Calculations on HoCu2In (Fm-3m) with DFT (PBEsol) yield a magnetic moment of 0.92 μB/atom.

With r2SCAN meta-GGA, we obtain for a neutral Au-on-Al antisite (site 2 of 3) in La2Au3AgAl4 (P-4m2) (30-atom cell) a mean outward shift of the defect site's first shell of neighbours of 0.170 Å and a largest shift of a host atom of 0.175 Å.

Calculations on SrPbPt2F12 (R-3m) with r2SCAN meta-GGA yield a hole mass (harmonic mean over directions) of 2.142 m_e and an energy of mixing from PbPtF6 and SrPtF6 in the R-3m structure of -0.027 meV/atom.

Calculations on a neutral missing arsenic atom (VAs) (site 4 of 6) in Al7PAs6 (R3m) (42-atom host supercell) with DFT-LDA (remark: doubtful: the moment doesn't fit the electron count, so bands are partly filled on this k-mesh) yield a net spin moment of the cell of 0.749 μB and a largest spin moment on one atom of 0.242 μB.

Calculations on arsenic substituting for aluminum (AsAl) in silver aluminate (P6_3/mmc) (x_As = 5.56%) with DFT (PBEsol) yield a computed widest gap near the Fermi level of 0.931 eV and a computed gap between filled and empty levels of 0.931 eV. When AgAlO2 (Pna21) is measured, the optical gap is 2.8 eV (give or take 0.1, at an unstated temperature, by diffuse reflectance, on a powder).

With r2SCAN meta-GGA, we obtain for Zn substituting for Cu in Cu2HgSiS2Te2 (C2) (1 in 8) (remark: doubtful) a substitution energy of 0.08 eV.

Calculations on a neutral missing lanthanum atom (VLa) in LaIrRhSnP (P4/nmm) (30-atom supercell, referenced to the pure elements) with SevenNet-0 (machine-learned potential) yield a formation energy of 3.47 eV.

With HISS, we obtain for ordered In0.75Al0.25As(11-20) (P3m1) (film 4.2 angstroms in thickness) a computed band gap of 2.75 eV.

With DFT-LDA, we obtain for a neutral Sb vacancy in Bi2Sb2SeTe5 (C2/m) (40-atom cell, from the pure elements) a formation energy of 1.91 eV.

Calculations on platinum substituting for palladium (PtPd) in YPd2Si2 (I4/mmm) (x_Pt = 5.56%) with HSE06 hybrid DFT yield a density of states within about 0.4 eV of the Fermi level of 0.378 states/eV per atom.

With DFT-LDA, we obtain for the (010) surface of Ga2PSb (C2/m) (3.7 Å film) (remark: doubtful) a density of states within about 0.2 eV of the Fermi level of 0.504 states/eV per atom.

Calculations on InAl3As3Sb(11-20) (P3m1) (film 4.2 angstroms in thickness) with r2SCAN+rVV10+SOC (remark: doubtful: it includes the strain energy of another functional's geometry) yield a surface energy of 0.63 J/m2.

With r2SCAN+SOC, we obtain for Ba2As(110) (Fm-3m) (film 10.9 angstroms in thickness) (remark: doubtful: it includes the strain energy of another functional's geometry) a surface energy of 0.47 J/m2.

With DFT-LDA, we obtain for a neutral niobium-on-tungsten antisite defect (NbW) (site 3 of 3) in NbW3S3Se5 (P3m1) (36-atom supercell, referenced to the pure elements) (remark: doubtful: it includes the strain energy of another functional's geometry) a formation energy of -0.85 eV.

With DFT (PBEsol), we obtain for Mg2Sc3Cu (P4/mmm) a formation energy of -0.10 eV/atom.

With HSE06 hybrid DFT, we obtain for Ba3Nb2CrO9 (P-3m1) a magnetic moment of 0.13 μB/atom.